Relaxed structures from a DFT study of Zn on W's site in WO3 (P21/c)

They can include metastable forms and reference structures, such as a clean host or a free molecule. Learned potentials proposed many of the starting structures, and made any amorphous part.

A periodic cell (O48W15Zn, charge -4), relaxed in r2SCAN with forces of up to 0.24 eV/Å left:
64
Lattice="0 -10.3897 0 10.5708 0 0.0118 5.0934 -5.1948 7.7434" pbc="T T T"
O 3.949 -6.858 0.019
O 9.275 -6.86 0.018
O 6.587 -3.562 0.01
O 3.984 -1.659 0.012
O 9.273 -1.669 0.016
O 2.423 -10.736 1.618
O 10.172 -10.217 1.638
O 7.642 -10.607 1.695
O 5.005 -10.15 1.703
W 6.548 -9.179 1.667
Zn 1.275 -9.121 1.669
O 2.397 -5.426 1.657
O 7.713 -5.362 1.694
O 5.028 -4.985 1.703
O 10.313 -4.964 1.696
W 1.288 -3.979 1.666
W 6.549 -3.9 1.791
W 3.802 -11.697 2.196
W 9.326 -11.676 2.205
O 2.881 -7.994 2.209
O 8.069 -8.022 2.182
O 5.519 -7.558 2.193
O 10.72 -7.501 2.204
W 3.945 -6.596 2.21
W 9.22 -6.576 2.208
O 2.803 -2.888 2.238
O 8.072 -2.743 2.178
O 5.419 -2.363 2.164
O 10.792 -2.41 2.212
O 6.514 -9.437 3.841
O 3.805 -11.282 3.933
O 9.248 -11.305 3.949
O 3.871 -6.151 3.933
O 9.141 -6.168 3.937
O 11.799 -4.271 3.855
O 6.522 -4.194 3.85
O 11.805 -9.521 3.977
O 4.827 -13.191 5.444
O 12.832 -12.762 5.547
O 7.605 -12.709 5.457
W 6.462 -9.008 5.548
O 4.897 -8.051 5.546
O 7.563 -7.58 5.544
O 10.184 -13.242 5.563
W 11.731 -9.012 5.629
O 10.163 -8.038 5.56
O 12.86 -7.573 5.573
W 11.746 -3.817 5.557
W 6.435 -14.121 5.678
O 5.358 -5.44 6.02
O 8.001 -5.009 6.027
W 9.121 -11.619 6.053
W 14.43 -11.61 6.055
O 5.388 -10.618 6.062
O 10.647 -10.631 6.139
O 7.981 -10.173 6.067
O 13.269 -10.199 6.14
W 9.14 -6.406 6.052
W 14.417 -6.419 6.055
O 10.677 -5.427 6.066
O 13.263 -4.983 6.079
O 6.404 -13.907 7.463
O 11.685 -13.962 7.683
O 6.419 -8.757 7.685

A periodic cell (O48W15Zn, charge -2), relaxed in r2SCAN with forces of up to 0.33 eV/Å left:
64
Lattice="0 -10.3897 0 10.5708 0 0.0118 5.0934 -5.1948 7.7434" pbc="T T T"
O 9.303 -1.47 0.043
O 3.722 -6.936 0.116
O 2.588 -10.609 1.524
O 5.267 -10.26 1.606
O 7.73 -5.257 1.553
O 4.982 -5.031 1.625
O 10.298 -4.81 1.614
W 1.304 -3.872 1.634
Zn 1.296 -9.071 1.733
W 6.633 -9.059 1.66
O 2.356 -5.402 1.747
O 8.062 -10.369 1.788
W 6.418 -4.028 1.973
O 5.52 -2.391 2.021
W 3.887 -11.665 2.086
O 5.436 -7.617 2.061
O 10.745 -7.344 2.076
W 9.262 -6.429 2.142
O 8.141 -2.709 2.147
O 10.857 -2.217 2.06
O 8.041 -7.825 2.18
W 3.808 -6.646 2.208
O 2.849 -2.827 2.172
W 9.239 -11.74 2.343
O 2.797 -8.048 2.429
O 10.535 -9.887 2.899
O 3.924 -11.312 3.819
O 6.507 -9.415 3.79
O 6.497 -4.241 3.761
O 11.674 -4.145 3.792
O 3.929 -6.164 3.904
O 9.176 -6.036 3.874
O 11.541 -9.976 4.012
O 9.164 -11.619 4.092
O 4.825 -13.244 5.421
O 10.158 -8.056 5.405
O 12.838 -12.788 5.466
W 6.475 -9.02 5.506
O 7.579 -7.596 5.452
O 12.866 -7.636 5.522
W 11.738 -3.82 5.522
O 7.527 -12.831 5.551
O 4.893 -8.074 5.592
W 6.372 -14.19 5.822
O 10.16 -13.293 5.754
W 11.669 -9.013 5.815
O 13.211 -10.244 5.914
O 5.36 -5.498 5.928
O 13.24 -5.024 5.943
W 14.418 -11.619 5.966
O 5.359 -10.618 5.996
O 7.927 -10.245 6.02
W 14.391 -6.46 6.041
W 9.141 -6.415 5.968
O 10.678 -5.445 6.027
O 7.957 -5.037 6.017
W 9.077 -11.683 6.161
O 10.543 -10.686 6.316
O 6.234 -14.005 7.559
O 6.511 -8.757 7.645
O 11.647 -8.776 7.601
O 11.861 -13.984 7.672
O 14.332 -11.99 7.68
O 9.1 -6.896 7.66

A periodic cell (O48W15Zn), relaxed in r2SCAN with forces of up to 0.30 eV/Å left:
64
Lattice="0 -10.3897 0 10.5708 0 0.0118 5.0934 -5.1948 7.7434" pbc="T T T"
O 9.409 -6.906 0.026
O 9.172 -1.617 0.025
O 2.913 -9.65 0.059
O 3.953 -6.752 0.064
O 2.454 -10.548 1.053
O 7.706 -5.356 1.492
W 6.496 -9.079 1.65
W 1.183 -3.897 1.644
W 6.611 -3.941 1.606
O 7.613 -10.524 1.681
O 10.228 -10.219 1.72
O 4.974 -10.147 1.716
O 2.426 -5.239 1.708
O 10.284 -4.999 1.728
O 5.046 -4.927 1.742
Zn 11.797 -9.129 2.108
O 8.007 -7.937 2.131
O 7.927 -2.729 2.145
O 2.619 -2.583 2.061
W 3.951 -11.721 2.184
W 9.209 -11.593 2.217
O 2.762 -7.874 2.188
O 5.425 -7.538 2.183
W 3.881 -6.504 2.229
O 10.6 -2.436 2.21
W 9.215 -6.549 2.265
O 5.356 -2.4 2.321
O 10.653 -7.526 2.42
O 6.493 -9.339 3.824
O 6.628 -4.365 3.821
O 11.796 -4.142 3.833
O 3.728 -11.277 3.884
O 9.065 -11.331 3.965
O 11.947 -9.709 3.989
O 3.876 -6.089 3.962
O 8.958 -6.073 3.966
O 4.917 -13.232 5.438
O 10.243 -8.043 5.401
O 10.154 -13.158 5.526
W 6.39 -8.968 5.533
O 4.897 -7.946 5.537
O 12.893 -7.625 5.513
W 6.409 -3.88 5.459
W 11.668 -3.756 5.536
O 12.868 -12.762 5.604
W 11.862 -9.108 5.618
O 7.589 -7.574 5.611
O 7.547 -12.903 5.737
O 5.334 -10.599 5.959
W 9.259 -6.627 6.013
O 10.572 -5.374 5.969
W 14.43 -11.657 6.082
W 9.077 -11.562 6.097
O 10.594 -10.573 6.115
O 7.888 -10.202 6.069
W 14.341 -6.364 6.08
O 13.16 -5.001 6.081
O 5.31 -5.314 6.177
O 13.276 -10.222 6.263
O 7.844 -5.068 6.42
O 11.596 -8.661 7.642
O 11.587 -13.926 7.666
O 6.276 -8.765 7.657
O 9.286 -6.954 7.726

A periodic cell (O48W15Zn, atomic moments summing to 1.7 μB), relaxed in r2SCAN with forces of up to 0.16 eV/Å left:
64
Lattice="0 -10.3897 0 10.5708 0 0.0118 5.0934 -5.1948 7.7434" pbc="T T T"
O 9.261 -1.665 0.043
O 4.017 -6.866 0.085
O 1.006 -7.392 0.464
O 2.438 -10.737 1.358
O 11.037 -7.581 1.568
O 7.509 -5.413 1.627
O 7.674 -10.665 1.73
O 5.012 -10.144 1.696
W 6.572 -9.228 1.656
O 2.46 -5.435 1.726
O 10.34 -5.146 1.677
O 5.015 -4.91 1.716
W 1.306 -4.041 1.671
W 6.408 -3.679 1.686
O 10.279 -10.261 1.763
W 3.731 -11.665 2.138
O 8.215 -8.05 2.112
W 8.899 -6.366 2.084
O 8.043 -2.872 2.112
W 9.327 -11.706 2.205
Zn 1.445 -9.401 2.181
O 5.605 -7.559 2.16
W 4.029 -6.62 2.241
O 2.806 -2.861 2.181
O 10.734 -2.524 2.163
O 5.444 -2.248 2.216
O 2.907 -7.998 2.28
O 6.559 -9.427 3.811
O 9.052 -6.131 3.832
O 11.807 -4.297 3.831
O 6.495 -4.242 3.768
O 3.684 -11.266 3.869
O 9.185 -11.489 3.955
O 11.774 -9.592 4.041
O 4.028 -6.178 3.962
O 12.867 -12.796 5.513
W 6.606 -9.149 5.542
O 10.158 -7.97 5.463
O 12.892 -7.577 5.547
W 11.889 -3.948 5.549
W 6.407 -3.849 5.451
O 10.238 -13.254 5.626
O 4.912 -13.223 5.593
O 4.962 -8.043 5.62
O 7.586 -7.621 5.561
O 7.56 -12.876 5.702
W 11.689 -8.93 5.652
W 14.324 -11.559 6.033
O 5.31 -10.619 5.971
O 7.957 -10.292 6.001
O 10.607 -5.406 6
O 13.28 -5.047 6.005
W 9.262 -11.772 6.1
W 14.549 -6.559 6.073
W 9.089 -6.398 6.053
O 7.888 -5.018 6.125
O 10.607 -10.587 6.161
O 13.214 -10.16 6.178
O 5.375 -5.356 6.185
O 11.751 -14.048 7.679
O 14.268 -11.987 7.748
O 6.439 -8.88 7.695
O 11.573 -8.623 7.672
O 9.146 -6.876 7.734

A periodic cell (O48W15Zn, charge +2), relaxed in r2SCAN with forces of up to 0.31 eV/Å left:
64
Lattice="0 -10.3897 0 10.5708 0 0.0118 5.0934 -5.1948 7.7434" pbc="T T T"
O 3.835 -6.825 0.029
O 4.072 -1.593 0.04
O 9.186 -1.619 0.018
O 9.374 -6.843 0.063
O 1.108 -11.051 1.015
O 2.233 -10.485 1.393
O 10.651 -10.236 1.382
O 7.7 -5.352 1.506
O 5.006 -4.901 1.507
W 6.467 -8.962 1.639
W 6.542 -4.005 1.595
W 1.196 -3.878 1.628
O 7.782 -10.478 1.652
O 5.016 -10.128 1.668
O 2.399 -5.316 1.719
O 10.278 -4.91 1.684
O 8.062 -7.943 2.148
O 5.508 -7.441 2.062
O 2.775 -2.674 2.077
O 10.731 -2.316 2.123
W 4.069 -11.783 2.169
W 9.029 -11.721 2.166
W 3.854 -6.452 2.205
W 9.213 -6.515 2.234
O 2.965 -7.952 2.335
O 10.721 -7.401 2.316
O 8.061 -2.803 2.314
O 5.531 -2.377 2.313
Zn 11.889 -8.833 2.383
O 6.502 -4.417 3.708
O 3.84 -11.311 3.848
O 9.196 -11.238 3.842
O 6.471 -9.329 3.764
O 11.769 -4.117 3.78
O 9.016 -6.066 3.93
O 3.973 -5.997 3.903
O 11.723 -9.727 4.039
O 7.637 -12.869 5.429
O 12.961 -7.657 5.427
W 6.576 -3.935 5.379
O 10.243 -13.053 5.516
W 6.433 -8.964 5.481
O 4.951 -7.88 5.525
W 11.712 -3.75 5.492
O 5.049 -13.182 5.622
O 12.969 -12.817 5.552
O 10.285 -7.912 5.565
O 7.642 -7.609 5.562
W 11.891 -9.101 5.667
O 5.28 -10.502 5.986
O 7.833 -10.249 5.982
W 9.218 -6.509 6.038
O 10.537 -5.26 5.986
O 13.119 -5.059 6.011
W 14.513 -11.719 6.095
W 9.093 -11.561 6.093
W 14.388 -6.362 6.06
O 7.835 -5.03 6.145
O 10.517 -10.475 6.249
O 13.215 -10.271 6.192
O 5.272 -5.25 6.167
O 11.666 -13.904 7.657
O 6.378 -8.743 7.653
O 11.744 -8.565 7.697

A periodic cell (O48W15Zn, charge -3, atomic moments summing to 1 μB), relaxed in r2SCAN with forces of up to 0.35 eV/Å left:
64
Lattice="0 -10.3897 0 10.5708 0 0.0118 5.0934 -5.1948 7.7434" pbc="T T T"
O 3.723 -6.941 0.139
O 9.311 -1.464 0.052
O 2.578 -10.608 1.512
O 5.254 -10.24 1.596
O 7.725 -5.257 1.555
O 4.979 -5.02 1.64
O 10.298 -4.798 1.599
W 1.31 -3.864 1.641
Zn 1.302 -9.057 1.745
W 6.635 -9.047 1.667
O 8.044 -10.372 1.784
O 2.354 -5.404 1.752
W 6.422 -4.015 1.978
O 5.527 -2.373 2.031
W 3.89 -11.651 2.076
O 5.445 -7.598 2.077
O 10.756 -7.327 2.086
W 9.266 -6.416 2.134
O 8.148 -2.708 2.127
O 10.864 -2.214 2.061
O 8.053 -7.825 2.175
W 3.81 -6.637 2.215
O 2.86 -2.825 2.168
W 9.243 -11.732 2.331
O 2.811 -8.052 2.445
O 10.514 -9.889 2.865
O 3.911 -11.295 3.804
O 6.507 -9.418 3.776
O 6.515 -4.225 3.755
O 11.677 -4.145 3.781
O 3.914 -6.159 3.914
O 9.165 -6.017 3.858
O 11.523 -9.986 3.978
O 9.16 -11.616 4.073
O 4.89 -13.187 5.426
O 10.207 -8.012 5.389
O 12.867 -12.8 5.469
W 6.477 -9.092 5.51
O 7.607 -7.611 5.452
W 11.748 -3.891 5.525
O 7.558 -12.838 5.563
O 4.943 -8.021 5.605
O 12.874 -7.645 5.574
O 10.21 -13.244 5.773
W 11.637 -9.112 5.845
W 6.377 -14.273 5.856
O 13.195 -10.234 5.889
O 5.315 -5.442 5.918
O 13.236 -5.015 5.948
W 14.385 -11.678 5.952
O 5.324 -10.58 5.974
O 7.921 -10.248 6.02
W 9.112 -6.482 5.955
W 14.344 -6.537 6.04
O 10.649 -5.418 6.002
O 7.953 -5.038 6.016
W 9.032 -11.763 6.158
O 10.491 -10.645 6.301
O 6.253 -13.983 7.581
O 11.638 -8.784 7.618
O 11.866 -13.975 7.681
O 14.335 -11.978 7.683
O 6.525 -8.753 7.653
O 9.111 -6.896 7.666

A periodic cell (O48W15Zn, charge +1, atomic moments summing to 0.9 μB), relaxed in r2SCAN with forces of up to 0.36 eV/Å left:
64
Lattice="0 -10.3897 0 10.5708 0 0.0118 5.0934 -5.1948 7.7434" pbc="T T T"
O 3.83 -6.844 0.027
O 4.057 -1.574 0.033
O 9.374 -6.838 0.062
O 1.201 -0.644 0.918
O 2.326 -10.434 1.393
O 10.704 -10.292 1.354
O 7.707 -5.337 1.527
O 5.009 -4.905 1.519
O 7.836 -10.439 1.639
W 6.502 -8.997 1.637
W 6.542 -3.992 1.606
W 1.193 -3.886 1.631
O 5.041 -10.145 1.679
O 2.419 -5.297 1.709
O 10.29 -4.943 1.682
O 8.048 -7.919 2.147
O 5.505 -7.466 2.071
O 2.743 -2.658 2.079
O 10.673 -2.378 2.146
W 4.024 -11.764 2.174
W 9.085 -11.744 2.176
W 3.874 -6.465 2.21
W 9.223 -6.515 2.24
O 10.703 -7.443 2.35
O 8.012 -2.762 2.307
O 5.474 -2.392 2.3
Zn 11.882 -8.876 2.383
O 2.937 -7.926 2.361
O 6.503 -4.39 3.707
O 6.496 -9.339 3.769
O 11.792 -4.133 3.789
O 3.817 -11.303 3.86
O 9.193 -11.24 3.85
O 3.976 -5.99 3.905
O 9.018 -6.049 3.931
O 11.728 -9.714 4.052
O 7.616 -12.847 5.441
O 12.929 -7.631 5.432
W 6.561 -3.917 5.381
O 10.226 -13.072 5.501
W 6.42 -8.957 5.483
O 4.919 -7.921 5.5
W 11.709 -3.743 5.498
O 5.013 -13.198 5.616
O 12.94 -12.788 5.557
O 10.253 -7.933 5.576
O 7.614 -7.589 5.571
W 11.874 -9.079 5.678
O 5.305 -10.528 5.981
O 7.859 -10.229 5.996
W 9.2 -6.49 6.037
O 10.55 -5.278 5.986
O 13.146 -5.032 6.022
W 14.498 -11.7 6.095
W 9.091 -11.559 6.094
W 14.389 -6.355 6.055
O 5.293 -5.292 6.119
O 7.842 -5.013 6.118
O 13.234 -10.247 6.2
O 10.536 -10.503 6.253
O 11.66 -13.912 7.653
O 6.36 -8.754 7.653
O 11.729 -8.56 7.701
O 14.287 -6.829 7.751

A periodic cell (O48W15Zn, atomic moments summing to 1.7 μB), relaxed in r2SCAN with forces of up to 0.40 eV/Å left:
64
Lattice="0 -10.3897 0 10.5708 0 0.0118 5.0934 -5.1948 7.7434" pbc="T T T"
O 4.015 -1.516 0.033
O 6.521 -3.368 0.089
O 7.755 -5.475 1.512
O 7.63 -10.606 1.604
O 10.378 -10.296 1.574
O 4.977 -10.172 1.635
W 6.498 -9.014 1.581
Zn 1.171 -8.89 1.571
O 2.471 -5.304 1.609
W 1.174 -3.847 1.581
O 10.362 -5.059 1.662
O 5.117 -4.981 1.656
W 9.174 -11.543 2.03
O 2.871 -8.012 2.034
O 8.102 -8.047 2.035
O 5.48 -7.56 2.012
O 2.73 -2.59 1.987
W 4.141 -11.814 2.149
W 3.809 -6.501 2.077
W 6.716 -4.135 2.088
O 8.066 -2.834 2.111
O 10.657 -2.473 2.069
W 9.286 -6.605 2.2
O 5.519 -2.441 2.421
O 10.74 -7.556 2.454
O 11.886 -10.975 3.644
O 6.548 -9.376 3.726
O 11.891 -4.185 3.723
O 3.806 -11.261 3.801
O 9.198 -11.309 3.791
O 11.935 -9.754 3.822
O 3.853 -6.21 3.823
O 6.639 -4.44 3.846
O 9.012 -6.15 3.88
O 4.876 -13.165 5.321
O 7.606 -12.758 5.34
O 10.237 -13.213 5.443
O 12.883 -12.778 5.525
W 6.598 -9.116 5.462
O 4.925 -8.05 5.461
O 12.839 -7.645 5.53
W 11.897 -3.931 5.459
O 10.172 -8.02 5.561
O 7.583 -7.577 5.559
W 6.4 -14.056 5.735
W 9.245 -11.749 5.901
O 5.342 -10.59 5.913
O 7.982 -10.22 5.895
W 3.973 -6.564 5.923
O 10.621 -5.397 5.891
O 13.248 -5.054 5.918
W 14.386 -11.581 6.02
O 10.655 -10.567 6.009
W 9.071 -6.353 6.022
O 5.336 -5.391 5.973
O 13.204 -10.197 6.149
W 11.666 -8.879 6.128
O 7.958 -4.968 6.055
O 6.393 -13.788 7.46
O 11.661 -13.993 7.583
O 9.067 -12.011 7.624
O 6.35 -8.8 7.585
O 14.492 -12.073 7.702
O 14.35 -6.851 7.666

A periodic cell (O48W15Zn), relaxed in r2SCAN with forces of up to 0.47 eV/Å left:
64
Lattice="0 -10.3897 0 10.5708 0 0.0118 5.0934 -5.1948 7.7434" pbc="T T T"
O 9.484 -6.851 0.026
O 4.062 -1.492 0.031
O 7.707 -5.509 1.55
O 7.609 -10.612 1.624
W 6.494 -9.039 1.592
O 2.422 -5.313 1.633
W 1.137 -3.898 1.591
O 10.355 -10.259 1.657
O 4.926 -10.138 1.708
O 10.282 -5.035 1.746
O 5.06 -4.927 1.663
Zn 1.218 -8.928 1.762
O 2.709 -2.617 1.914
W 9.193 -11.546 2.041
O 8.132 -8.083 1.963
O 2.913 -7.987 1.972
O 5.52 -7.533 2.006
O 8.019 -2.822 2.014
W 4.073 -1.424 2
W 3.846 -6.484 2.062
W 6.707 -4.123 2.052
O 10.648 -2.464 2.059
W 9.27 -6.637 2.208
O 5.446 -2.371 2.409
O 10.76 -7.506 2.486
O 12.459 -10.896 3.616
O 6.584 -9.315 3.725
O 11.921 -4.11 3.727
O 9.148 -11.382 3.803
O 3.519 -11.176 3.752
O 3.871 -6.225 3.814
O 6.627 -4.343 3.821
O 12.157 -9.611 3.87
O 8.916 -6.22 3.899
O 4.842 -13.173 5.343
O 7.573 -12.758 5.442
O 10.213 -13.262 5.464
W 6.59 -9.128 5.473
O 4.916 -8.07 5.476
O 10.156 -8.026 5.498
O 12.845 -7.598 5.547
W 11.897 -3.916 5.473
O 12.873 -12.77 5.637
O 7.556 -7.578 5.658
W 6.363 -14.066 5.793
O 5.345 -10.637 5.801
O 10.632 -5.438 5.808
W 9.253 -11.757 5.895
O 10.677 -10.619 5.903
O 7.986 -10.222 5.891
W 3.97 -6.569 5.913
O 5.364 -5.415 5.922
O 13.261 -5.039 5.907
W 11.669 -8.908 5.97
W 9.068 -6.348 5.957
O 7.983 -4.957 6.048
W 14.38 -11.588 6.086
O 13.258 -10.199 6.22
O 6.329 -13.887 7.53
O 11.6 -14.069 7.585
O 9.112 -11.956 7.634
O 6.279 -8.896 7.586
O 11.582 -8.715 7.719
O 14.38 -6.801 7.666

A periodic cell (O48W15Zn, atomic moments summing to 1.7 μB), relaxed in r2SCAN with forces of up to 0.46 eV/Å left:
64
Lattice="0 -10.3897 0 10.5708 0 0.0118 5.0934 -5.1948 7.7434" pbc="T T T"
O 3.849 -6.904 0.026
O 9.196 -1.653 0.016
O 4.021 -1.611 0.032
O 9.312 -6.735 0.076
O 9.933 -9.286 0.415
O 10.417 -10.015 1.278
O 4.987 -4.966 1.458
W 6.461 -3.962 1.603
O 2.547 -10.59 1.7
O 7.871 -10.546 1.714
O 5.179 -10.199 1.713
W 6.594 -9.063 1.668
O 2.415 -5.389 1.723
O 7.696 -5.326 1.68
O 10.333 -4.904 1.726
W 1.311 -3.902 1.652
O 10.787 -2.255 2.025
O 5.553 -7.512 2.062
O 5.522 -2.409 2.135
W 9.104 -11.876 2.226
W 3.878 -11.674 2.195
O 8.124 -7.951 2.162
O 10.764 -7.502 2.245
W 3.943 -6.524 2.208
W 9.29 -6.505 2.229
O 2.825 -2.818 2.192
Zn 12.042 -9.055 2.272
O 2.971 -7.959 2.386
O 8.094 -2.898 2.383
O 6.386 -4.341 3.734
O 6.557 -9.368 3.798
O 11.781 -4.154 3.814
O 3.93 -11.391 3.944
O 9.261 -11.362 3.903
O 4.049 -6.052 3.907
O 9.125 -6.094 3.949
O 11.671 -9.683 4.021
O 7.633 -12.883 5.446
O 12.929 -7.634 5.416
W 6.496 -3.888 5.407
W 6.508 -9.015 5.518
O 4.94 -8.02 5.547
W 11.793 -3.807 5.534
O 10.265 -13.166 5.589
O 12.969 -12.818 5.557
W 11.748 -8.989 5.633
O 10.216 -7.964 5.571
O 7.62 -7.584 5.561
O 5.018 -13.257 5.756
O 5.384 -10.579 6.015
O 7.946 -10.258 5.979
W 14.455 -6.454 6.046
O 10.613 -5.343 6.047
O 13.236 -5.073 5.978
W 9.164 -11.635 6.094
W 14.449 -11.588 6.096
O 13.264 -10.222 6.109
W 9.138 -6.395 6.074
O 5.376 -5.41 6.112
O 7.885 -4.994 6.162
O 10.598 -10.572 6.254
O 11.786 -13.992 7.674
O 6.481 -8.797 7.663
O 11.786 -8.648 7.656

A periodic cell (O48W15Zn), relaxed in r2SCAN with forces of up to 0.19 eV/Å left:
64
Lattice="0 -10.3897 0 10.5708 0 0.0118 5.0934 -5.1948 7.7434" pbc="T T T"
O 3.842 -6.894 0.043
O 4.029 -1.655 0.015
O 9.091 -1.747 0.01
O 10.194 -9.654 0.05
O 9.277 -6.761 0.057
O 10.502 -10.255 1.18
O 5.052 -4.992 1.522
W 6.496 -3.932 1.606
O 2.63 -10.565 1.657
O 7.909 -10.448 1.703
O 5.223 -10.226 1.675
W 6.583 -9.04 1.654
O 7.759 -5.265 1.697
O 10.381 -4.932 1.675
W 1.299 -3.873 1.656
O 2.465 -5.344 1.752
Zn 11.967 -9.111 2.147
O 5.496 -7.536 2.088
O 10.792 -2.301 2.07
W 9.154 -11.768 2.208
W 3.899 -11.678 2.208
O 8.067 -7.887 2.22
O 10.726 -7.548 2.182
W 9.291 -6.512 2.231
O 2.832 -2.792 2.243
O 5.535 -2.411 2.167
W 3.91 -6.512 2.263
O 8.08 -2.769 2.328
O 2.889 -7.92 2.401
O 6.509 -9.37 3.817
O 6.399 -4.372 3.803
O 11.759 -4.167 3.827
O 9.287 -11.309 3.906
O 3.955 -11.342 3.95
O 11.664 -9.698 3.975
O 4.054 -6.05 3.978
O 9.199 -6.072 3.956
O 12.923 -7.669 5.412
O 7.613 -12.878 5.492
O 12.958 -12.803 5.525
W 6.52 -8.991 5.525
O 10.245 -7.963 5.538
O 7.676 -7.601 5.513
W 6.467 -3.876 5.452
W 11.782 -3.779 5.534
O 10.231 -13.159 5.583
W 11.679 -9.085 5.609
O 5.013 -7.898 5.59
O 5.001 -13.205 5.683
O 7.936 -10.259 5.99
O 13.195 -5.069 6
W 9.122 -11.655 6.105
W 14.452 -11.571 6.089
O 5.356 -10.517 6.067
O 13.232 -10.223 6.098
W 14.277 -6.543 6.052
W 9.153 -6.383 6.075
O 10.61 -5.32 6.092
O 7.858 -5.021 6.169
O 10.587 -10.582 6.251
O 5.32 -5.327 6.419
O 11.766 -8.662 7.642
O 11.776 -13.921 7.667
O 6.526 -8.751 7.673

A periodic cell (O120W39Zn, atomic moments summing to 1.7 μB), relaxed in r2SCAN with forces of up to 0.16 eV/Å left:
160
Lattice="5.0934 -10.3897 7.7434 -10.3788 -5.1948 -7.7494 5.4774 -10.3897 -7.7316" pbc="T T T"
O -3.543 -16.198 -11.738
O -0.98 -16.522 -11.6
O -3.54 -14.974 -11.629
O -6.488 -11.275 -11.51
O 0.051 -18.389 -9.968
W 1.559 -14.19 -9.974
O 0.028 -13.205 -9.957
O -2.54 -17.99 -9.912
O -5.236 -13.211 -9.89
O -2.584 -12.854 -9.904
O 0.489 -15.795 -9.459
O -4.834 -10.598 -9.464
W -1.064 -21.974 -9.384
O -2.219 -20.582 -9.367
W -1.032 -16.791 -9.413
O -4.798 -15.764 -9.391
O -2.219 -15.397 -9.359
W -6.373 -11.572 -9.391
W -1.043 -11.615 -9.427
O -2.231 -10.236 -9.43
W -3.76 -14.103 -9.32
O -7.527 -10.187 -9.338
O 1.503 -19.194 -7.793
O 1.517 -13.968 -7.826
O -3.754 -8.776 -7.784
O -1.057 -22.412 -7.681
O -1.04 -17.207 -7.713
O -6.363 -12.001 -7.683
O -1.083 -12.045 -7.717
O 4.178 -12.023 -7.719
O -6.378 -6.714 -7.672
O -3.777 -13.785 -7.611
O 2.567 -21.043 -6.051
W 1.443 -19.598 -6.083
O 2.638 -15.816 -6.115
O -2.664 -15.746 -6.055
O 5.271 -15.428 -6.052
W 1.594 -14.319 -6.104
O -2.621 -10.641 -6.134
O 2.605 -10.575 -6.081
O -0.063 -10.178 -6.065
W -3.731 -9.251 -6.09
W 1.459 -9.164 -6.086
Zn 1.287 -24.417 -6.049
O -0.117 -20.525 -6.029
O -0.039 -15.375 -6.016
O 5.276 -10.257 -6.043
O -5.281 -10.194 -6.033
O -7.681 -7.706 -5.699
O 2.99 -18.418 -5.584
O -2.314 -18.316 -5.648
O 0.404 -17.986 -5.552
W 4.12 -16.998 -5.551
W -1.062 -16.908 -5.556
W -3.827 -14.44 -5.598
O 2.942 -13.167 -5.634
O 0.376 -12.808 -5.566
W 4.22 -11.616 -5.574
O -2.279 -7.98 -5.607
O 2.946 -7.965 -5.561
O 0.368 -7.57 -5.552
W -6.233 -6.611 -5.561
W -1.127 -6.539 -5.554
O 3.027 -23.705 -5.5
W -1.208 -22.116 -5.461
O -2.307 -13.169 -5.476
O 5.569 -12.864 -5.516
O -4.94 -12.781 -5.453
W -6.455 -11.763 -5.518
W -1.103 -11.796 -5.535
O -4.825 -7.639 -5.439
O 0.305 -23.001 -5.299
O -3.874 -4.228 -3.952
O 1.427 -19.801 -3.916
O -3.868 -14.736 -3.859
O 1.469 -14.622 -3.939
O 6.792 -14.57 -3.926
O -3.785 -9.461 -3.926
O 1.428 -9.419 -3.917
O 4.039 -21.793 -3.824
O -1.188 -16.593 -3.828
O 4.046 -16.573 -3.845
O -6.552 -11.328 -3.815
O -1.151 -11.321 -3.844
O 4.07 -11.315 -3.831
O -1.234 -6.164 -3.84
O -2.739 -12.776 -2.322
W 1.371 -19.4 -2.206
W 6.653 -19.387 -2.213
O -0.153 -18.395 -2.152
O 5.128 -18.39 -2.202
O 2.533 -18.004 -2.174
O 7.807 -17.988 -2.159
W 1.368 -14.208 -2.241
W 6.66 -14.185 -2.216
O -5.459 -13.178 -2.237
O -0.147 -13.201 -2.232
O 5.153 -13.165 -2.247
O 2.539 -12.805 -2.189
W -3.908 -9.016 -2.228
W 1.348 -9.001 -2.21
O -0.167 -8.005 -2.224
O -2.759 -7.612 -2.186
O 2.523 -7.617 -2.152
W 1.356 -3.791 -2.215
O -0.164 -2.791 -2.245
O -2.763 -2.412 -2.225
O -2.75 -17.992 -2.144
W -3.925 -14.087 -1.892
O 5.576 -15.784 -1.755
O -2.365 -15.393 -1.755
O 5.554 -20.987 -1.701
O 8.156 -20.596 -1.682
W -1.235 -16.781 -1.682
W 4.049 -16.788 -1.683
O -5.01 -15.784 -1.698
O 0.31 -15.802 -1.727
O 2.896 -15.392 -1.691
W -1.236 -11.606 -1.687
W 4.027 -11.6 -1.692
O -5.004 -10.598 -1.717
O 0.295 -10.613 -1.675
O -2.389 -10.211 -1.685
O 2.884 -10.203 -1.683
W -1.246 -6.399 -1.687
O 0.281 -5.402 -1.735
O -2.4 -5.007 -1.698
O -3.856 -13.872 -0.164
O 6.593 -19.145 -0.051
O 1.296 -13.962 -0.071
O 6.544 -13.922 -0.075
O 1.285 -8.77 -0.062
O 1.241 -3.544 -0.069
O 4.028 -17.172 0.032
O -1.343 -12.061 0.011
O 3.99 -12.012 0.014
O -1.274 -6.827 0.019
O 7.669 -15.739 1.612
W 1.276 -14.329 1.644
W 6.578 -14.306 1.642
W 1.207 -9.199 1.645
W 1.239 -3.943 1.645
O 2.374 -15.776 1.659
O -0.356 -15.341 1.658
O 5.014 -15.334 1.73
O 2.425 -10.564 1.66
O -0.272 -10.211 1.671
O 5.024 -10.16 1.69
O 2.508 -5.249 1.676
O 2.763 -13.175 2.135
O 0.177 -12.778 2.149
O 5.436 -12.751 2.185
W -1.429 -11.875 2.203
W 3.927 -11.739 2.182
O 2.747 -7.927 2.16
O 0.17 -7.61 2.188
O 6.574 -14.579 3.824
O 1.244 -9.413 3.813
O 3.856 -11.339 3.889
W 3.859 -11.591 6.056
